* (331) cubic FeNi6Si surface (space group Fm-3m): r2SCAN surface energy σ 2.43 J/m²
* tetragonal Ag2BeSiSe4 (space group I-4): HISS computed electronic band gap at the HISS level 2.93 eV, offset of the lowest direct gap above the band gap calculated with HISS 0.00 eV
* triclinic Pb2Si15O32 (space group P1): r2SCAN magnetic moment per atom 0.00 μB/atom
* monoclinic KHf20Ta6C24Se4 (space group P2/m): r2SCAN V/N 13.7 A^3/atom
* triclinic Sb2As2OSe2S3 (space group P-1): r2SCAN+D4 shear modulus 13 GPa, Young's modulus of elasticity 32 GPa
* π-SnSe (space group P2_13): r2SCAN+rVV10 incompressibility 26 GPa [measured: SnSe (alpha-SnSe, GeS type, orthorhombic Pnma): bulk modulus = 31.1 GPa (synchrotron powder XRD in DAC)]
* (110) triclinic Bi11PtTa3MoO28 surface (space group P1): r2SCAN (remark: may be polar) surface energy σ 0.60 J/m²
* TaAlB4 (space group P6/mmm): r2SCAN V/N 8.8 A^3/atom
* rhombohedral Ca2Be2As2S (space group R-3m), neutral S vacancy (V_S), S-rich: r2SCAN+rVV10 formation enthalpy 5.35 eV
* Ta3Au4 (space group I4/mmm): r2SCAN ΔEf -0.06 eV atom⁻¹
* senarmontite (Sb2O3): HSE06 computed band-gap energy 4.12 eV [measured: band gap = 4.2 eV (senarmontite)]
* (110) cubic CsLaTi2O6 surface (space group Pm-3m): r2SCAN+rVV10 ionization potential 5.08 eV